[WC] Mg2In7 in P-31m, (0001) surface, 21.9 Å film (remark: doubtful: the k-mesh, or the interpolation on it, may be too coarse): vacuum work function = 4.06 eV
[HISS] ZnPtSr2 (1 0 0) surface in P21/m, film thickness 17.3 Å: vacuum work function = 2.96 eV
[SOGGA] Ga2Mn2Si, film with its surfaces parallel to the (0001) planes, ≈10-Å-thick layer with the outermost Ga substituted by In, indices in the ordered crystal's lattice basis: vacuum work function = 4.34 eV
[r2SCAN+SOC] TaPt8 in I4/mmm, (001) surface, 5.9 Å film: vacuum work function = 5.33 eV
[HISS] ZrYAs (1 0 0) surface in I4/mmm, film thickness 4.0 Å: vacuum work function = 3.55 eV
[HSE] ZrCo2P2, (100) film, about 7 Å thick (on the ordered crystal's own axes), with Mn for the outermost Co (remark: doubtful): vacuum work function = 4.28 eV
[rMS-RPBEl] AlCa2Sr, film with its surfaces parallel to the (110) planes, thickness: approx. 8 Å, indexing: ordered cell: vacuum work function = 2.72 eV
[HISS] Pd8AuZn2 in C2/m, (001) surface, 11.8 Å film: vacuum work function = 4.74 eV
[HSE03] Ni2CuAl3 in P4/mmm, (110) surface, 8.2 Å film: vacuum work function = 4.76 eV
[r²SCAN] NiTiP (0 0 1) surface in Pnma, film thickness 10.3 Å: vacuum work function = 3.73 eV
[HSEsol] SnAuNiSb, film with its surfaces parallel to the (11-20) planes, ≈10-Å-thick layer with the outermost Sn substituted by Pb, indices in the ordered crystal's lattice basis: vacuum work function = 4.46 eV
[MS-B86bl] PdPt2 (1 1 0) surface in I4/mmm, film thickness 7.8 Å: vacuum work function = 5.32 eV
[HSE] Zr4Mn in I4/m, (110) surface, 11.0 Å film: vacuum work function = 3.62 eV
[r²SCAN] VCrRuGa in F-43m, (110) surface, 8.4 Å film (remark: doubtful): vacuum work function = 4.68 eV
[HISS] GaCoRhFe (1 1 0) surface in F-43m, film thickness 8.2 Å (remark: doubtful: the cells may be in different spin or electronic states, so their differences needn't come from the stated change): vacuum work function = 4.59 eV
[r2SCAN+rVV10] VP2S6 in R3, sheet, 2 layers: vacuum work function = 6.19 eV
[HSE] CuFe2S3 in Pnma, (010) surface, 14.4 Å film: vacuum work function = 5.49 eV
[WC] γ-FeSi2 (1 1 0) surface, film thickness 9.4 Å: vacuum work function = 4.81 eV; vs experiment: FeSi2 (Cmce): work function = 4.7 eV (film, ultraviolet photoelectron spectroscopy)
[r²SCAN] Pd2GeSi in P4mm, (110) surface, 4.8 Å film: vacuum work function = 4.73 eV
[optB86b-vdW] AuPdSb2, film with its surfaces parallel to the (10-10) planes, about 15 Å thick, with bismuth in place of the outermost antimony: vacuum work function = 4.24 eV
[TM] NiCo4 (0 1 0) surface in Immm, film thickness 3.5 Å: vacuum work function = 4.74 eV
[GGA-PBEsol] MoUC2 (0 0 1) surface in Pnma, film thickness 11.0 Å: vacuum work function = 4.80 eV
[r²SCAN] Y3Ru2Au in P4/mmm, (110) surface, 12.0 Å film: vacuum work function = 3.60 eV
[r²SCAN] Zn2ZrY, film with its surfaces parallel to the (110) planes, ≈7-Å-thick layer with the outermost Y substituted by La, indices in the ordered crystal's lattice basis: vacuum work function = 3.09 eV